Simulation summary

## Ge1 O8 Si2 Sn1 (Immm, No. 71), sheared by +4.5% between the [001] and [100] axes
rSCAN results
mean electron effective mass: 0.33 m_e

## ordered PbS0.5Se0.5 (R-3m, No. 166)
DFT-PBEsol results
formation energy: -0.54 eV/atom

## ordered Ta0.2Nb0.8N (Amm2, No. 38)
rSCAN results
density of states within about 0.2 eV of the Fermi level: 0.081 states/eV per atom

## Pt1 S4 Se2 Sn2, 2D form, biaxial in-plane strain ε = +1.6%
DFT-PBE results
remark: without LO-TO splitting
highest zone-center phonon frequency: 306 cm-1

## L21 MnAu2Al
DFT-PBE results
density of states within about 0.2 eV of the Fermi level: 0.386 states/eV per atom
mean Fermi velocity: 8.187 10⁵ m/s
spin polarisation near the Fermi level: -27.18 %
largest spin moment on one atom: 3.765 μB

## Al6 As2 P1 Sb3 (Cm, No. 8)
DFT-PBEsol results
volume: 25.6 Å³/atom

## Hg2 La1 (P6/mmm, No. 191), biaxial ε_∥ = -2%, (0001) plane
DFT (r2SCAN) results
volume: 26.3 Å³/atom
expt.: unstrained Hg2 La1 (P6/mmm): volume = 25.83 Å³/atom (diffraction)

## FeSe, sheet, -2% biaxial strain in its plane
DFT-PBEsol results
remark: doubtful
work function: 4.31 eV

## Pt4GeSi3 (Cmc21)
DFT-PBEsol results
formation energy: -0.66 eV/atom

## La1 O6 Sc2 Y1 (I-42m, No. 121), biaxial ε_∥ = +1%, (110) plane
MACE-MPA-0 (machine-learned potential) results
volume: 13.2 Å³/atom

## ordered Sn0.5Ge0.5 (R-3m, No. 166), biaxial ε_∥ = +3%, (0001) plane
DFT (LDA) results
volume: 29.4 Å³/atom

## W3MoS8 (P-6m2), at 6 GPa
PBE+D3(BJ) results
volume: 16.0 Å³/atom

## Si3GeSn2 (I-4m2), at 2 GPa
GW (G0W0@PBE) results
calculated smallest direct gap: 0.775 eV

## PdS2 (Pa-3), on the lattice of PdSe2
DFT-PBEsol results
mean distance to the nearest neighbour: 2.252 Å
mean distance from the S site to its 4 nearest neighbours: 2.481 Å

## ordered SnSe0.25Te0.75 (C2/m, No. 12)
DFT-PBEsol results
volume: 29.6 Å³/atom

## Nb2SSe2Te (P3m1)
DFT-PBE results
density of states within about 0.2 eV of the Fermi level: 0.964 states/eV per atom

## Au2 Fe1 Ni1 (P4/mmm, No. 123)
DFT-PBEsol results
remark: not the ground state
net magnetic moment: 0.92 μB/atom

## Y2ScAlO6 (R-3)
DFT-PBEsol results
calculated smallest direct gap: 4.369 eV

## Hf1 Te2 (Fd-3m, No. 227)
SevenNet-l3i5 (machine-learned potential) results
volume: 31.8 Å³/atom

## ordered Mo0.5W0.5Te2 (C2/m, No. 12), +2.4% axial strain in the [010] direction
DFT (LDA) results
hole mass (harmonic mean over directions): 1.232 m_e

## Pt3 Sc1 (Pm-3m, No. 221), in the ScGa3 lattice
MACE-MPA-0 (machine-learned potential) results
remark: without LO-TO splitting
highest zone-center phonon frequency: 169 cm-1

## ordered AlP0.25As0.75 (I-42m, No. 121)
DFT (LDA) results
volume: 21.8 Å³/atom

## As2 Cu1 (Pnnm, No. 58)
DFT-PBE results
lattice constant a: 4.744 Å
lattice constant b: 6.049 Å
lattice constant c: 3.858 Å
density: 6.402 g/cm³
mean distance to the nearest neighbour: 2.470 Å
expt.: As2 Cu1 (paxite, P21/c): density = 5.97 g/cm³ (calculated from X-ray cell)

## MgCuO2 (P4mm)
rev-vdW-DF2 results
density: 4.909 g/cm³
mean distance to the nearest neighbour: 1.990 Å
lattice constant a: 3.764 Å
lattice constant c: 2.862 Å
mean distance from the Cu site to its 4 nearest neighbours: 1.882 Å